Task: estimate the a collision-limit estimate on ωB97M(2)//PBE0-D3(BJ) result for the gas-phase reaction BiI2 → BiI + I (remark: not checked against measurements; spin-orbit coupling is treated only roughly).
Answer: common logarithm of an upper bound on the high-pressure-limit rate constant in s⁻¹ at 200 °C -2.3, common logarithm of an upper bound on the high-pressure-limit rate constant in s⁻¹ at 300 °C 0.7 and common logarithm of an upper bound on the high-pressure-limit rate constant in s⁻¹ at 400 °C 2.9

Q: What does r²SCAN ΔSCF on HSE06 geometries give for an N atom (bonded to 4 Ga at 1.94 to 1.96 Å; 6.3 Å into the GaN from the interface) in a stack of (1-100) GaN capped with Si3N4 (remark: atoms' shifts narrowly missed their lab check; one small model of the interface)?
A: The ΔE_B(N 1s) referenced to the average line position inside the GaN is 0.00 eV.

Q: What does rev-vdW-DF2 give for gamma-ZnCl2 (remark: not checked against measurements; has imaginary modes)?
A: The ΔH_f(298 K) from Zn(s) and Cl2(g, 1 bar), harmonic approximation is -1.266 eV/atom.

Q: What does r²SCAN+rVV10 give for a C atom (bonded to F, and to 2 Ni and 2 Al of the surface) of intact adsorbed CF on bare, unpassivated (110) NiAl (adsorbed at a surface density of 1.08 × 10¹⁴ per cm²) (remark: at best metastable, as a reacted form is lower)?
A: The C-F bond distance is 1.38 Å, the r(C_ads–Ni_surf) is 1.90 Å, the r(C_ads–Al_surf) is 2.16 Å and the vertical position with respect to the top non-H surface atom prior to adsorption is 0.9 Å.

Q: What does RPBE//rev-vdW-DF2 give for the dissociation of SiCl3N(C(CH3)(NCH3))(CH3)* into SiCl2N(C(CH3)(NCH3))(CH3)* and Cl* on Co/Si-terminated CoSi(100) (remark: a lower, chelated state may have been missed; DFT didn't follow the whole path; the reactant is unbound in this method, so this means little)?
A: The forward barrier E_a,fwd, referenced to the adsorbed reactant is 0.38 eV.

Q: What does RPBE//rev-vdW-DF2 give for the O-transfer step from adsorbed CCO to the Ru(0001) surface, CCO* → C2* + O* (remark: not checked against measurements)?
A: The ΔE of reaction with adsorbates at infinite separation is 0.30 eV.

Task: estimate the LAK with a full core hole on r²SCAN geometries result for an O atom (neighbours Zn at 1.98 Å (which has 4 O), Zn at 1.99 Å (4 O), In at 2.12 Å (6 O), In at 2.38 Å (6 O)) in a-InZnO (In:Zn = 1:1) (defect-free, melt-quenched sample 3, broadened by 1 eV, energy scale aligned to the experimental peak of ZnO) (remark: such values missed their lab check; a learned potential made the glass).
Answer: O K-edge onset energy (σ = 0.25 Mb) 531.80 eV, spectral centroid E_c of the oxygen K-edge absorption in the range 528 to 548 eV 538.26 eV, energy position of peak 1 of 2 in the O K-edge X-ray absorption near-edge structure 533.7 eV and energy position of oxygen K-edge XANES peak 2 of 2 538.5 eV

Q: What does r²SCAN+rVV10//rev-vdW-DF2 give for adsorbed MoCl on Mo(110) (remark: the same calculation in rev-vdW-DF2 missed its lab check)?
A: The ΔE_f (vs. Mo(s), HCl(g), H2(g)) is -0.80 eV.

Task: estimate the detailed balance with unit sticking on r²SCAN+rVV10//rev-vdW-DF2 result for cyclo[C(CH3)(SiI3)CHCHCHCH] adsorbed on Si-terminated PtSi(011) (axes b < a < c) (remark: the same calculation in rev-vdW-DF2 missed its lab check on binding energies).
Answer: log10(k_des/s⁻¹) at 200 °C -3.6, log10(k_des/s⁻¹) at 300 °C 0.5 and log10(k_des/s⁻¹) at 400 °C 3.3

Task: estimate the r²SCAN+rVV10 result for the reaction NH2* + Hhfac → hfac* + NH3 (Hhfac = hexafluoroacetylacetone (enol)) on a-Si3N4 with an areal density of 4.3 per nm² for NH2 and 4.3 per nm² for NH (1.16 nm² surface unit cell) (remark: this method missed its lab check on barriers; a lower path may exist; its edge-sharing tetrahedra may be unusually reactive; one patch of a glass that a learned potential made; the slab has a lower form).
Answer: barrier height measured from the adsorbed state 0.77 eV and ΔE_TS (vs. separated reactants) -0.09 eV

Q: What does HSE06 on r²SCAN+rVV10 geometries give for tetragonal GeO2?
A: The theoretical VBM–CBM gap is 3.8 eV.
Experiment gives GeO2 (P42/mnm) a band gap of 4.68 eV (rutile, 10 K, optical absorption).

Q: What does r²SCAN+rVV10 give for hydroxylated anatase TiO2(001), with 4.7 terminal OH per nm², after replacing 4.7 OH per nm² by F (1.28 nm² cell) (remark: from a provisional projection)?
A: The mean ICOHP for F-Ti pairs where the added F binds to 1 Ti is -6.43 eV and the average covalent bond order ICOBI between F and Ti for newly added F bonded to 1 Ti is 0.95.